DFT results

Q: What does revPBE0 give for InScGe2O7 (space group No. 12)?
A: The calculated energy band gap is 5.56 eV.

Task: estimate the HISS result for Cd3Zn8 (space group No. 12).
Answer: volume 17.2 Å3/atom

Q: What does r2SCAN give for ScSiO (space group No. 166)?
A: The E_form is -2.25 eV atom⁻¹.

Task: estimate the PBEsol result for MgZnSc4Se8 (space group No. 216) ((001) plane strained biaxially by +1%).
Answer: volume 23.9 Å3/atom

Task: estimate the PET-OMAD-S+D3(BJ) (machine-learned potential) result for In7As5Sb2 (space group No. 160).
Answer: E_form -0.07 eV atom⁻¹

Task: estimate the rMS-RPBEl result for La4RhAu2In (space group No. 166).
Answer: density of states N(E) averaged over approximately EF ± 0.2 eV 0.646 states/eV per atom

Q: What does HSE06 give for In2Al5P7 (space group No. 160) (at the lattice parameters of Ga2Al5P7)?
A: The average distance from each atom to its closest neighbor is 2.334 angstrom and the average of the 4 shortest interatomic distances from the In site is 2.449 angstrom.

Task: estimate the r2SCAN+SOC result for In4BP5 (space group No. 160) (at the lattice parameters of Ga4BP5).
Answer: density of states N(E) averaged over approximately EF ± 0.2 eV 0.021 states/eV per atom

Experimentally, Ba2BiInS5 (Cmc21) has a volume of 27.36 Å³/atom (293 K, diffraction).
Q: What does r2SCAN give for Ba2BiInS5 (space group No. 36)?
A: The volume is 27.7 Å3/atom.

Task: estimate the WC result for Ti3NbO8 (space group Cmmm).
Answer: volume 9.5 Å3/atom

Task: estimate the TASK result for ordered Ba0.5Sr0.5Cl2 (space group No. 123).
Answer: CBM effective mass 0.83 m_0

Q: What does r2SCAN+D3(BJ) give for ReSSe (space group P3m1)?
A: The E_form is -0.26 eV atom⁻¹.

Task: estimate the r2SCAN result for Yb2Eu2Bi2O (space group I4/mmm) (+3% biaxial strain in the (001) plane) (remark: doubtful: the average over energy may be far from the value at the Fermi level itself, and can even change the other way).
Answer: density of states N(E) averaged over approximately EF ± 0.2 eV 0.768 states/eV per atom

Task: estimate the LAK result for Be2Hf (space group No. 191).
Answer: volume 13.3 Å3/atom

Q: What does vdW-DF-C09 give for PtCu3Al6 (space group P3m1) (remark: doubtful: it includes the strain energy of another functional's geometry)?
A: The E_form is -0.34 eV atom⁻¹.

Q: What does MACE-MPA-0 (machine-learned potential) give for LaZnSi (space group No. 187)?
A: The volume is 22.6 Å3/atom.